In$_6$Te$_2$Se$_3$S [P3m1]; HSE06+D3(BJ); calculated energy band gap: 0.94 eV
ZrPd$_8$ [I4/mmm]; SevenNet-l3i5 (machine-learned potential); lowest zone-center optical phonon frequency (negative if imaginary): 104.0 cm^-1
CdBe$_3$S$_3$Te [R3m]; N12; calculated lowest direct band-gap energy E$_{dir}$: 1.558 eV
NaBaTiBiO6 [F-43m], +0.5% biaxial strain in the (001) plane; TASK; calculated lowest direct band-gap energy E$_{dir}$: 1.625 eV
C$_{11}$H$_{12}$FIN$_4$O$_3$ [P1], at 2 GPa; MACE-MPA-0+D3(BJ) (machine-learned potential); V/N: 9.6 A^3/atom; vs observed: C11H12FIN4O3 (P1) at ambient pressure: volume = 10.30 Å³/atom (293 K, diffraction)
Ti$_3$Cr$_2$C$_2$N$_3$ [R3m]; MACE-MPA-0 (machine-learned potential); lowest zone-center optical phonon frequency (negative if imaginary): 35.25 cm^-1
Sc$_2$Zn$_2$O$_5$ [P-3m1]; r²SCAN+rVV10; formation energy per atom: -2.76 eV per atom
MnCoNi$_2$ [Pmmm], under biaxial strain of +1.5% in the (001) plane, other dimensions fixed; PBEsol; net spin moment: 0.00 Bohr magnetons per atom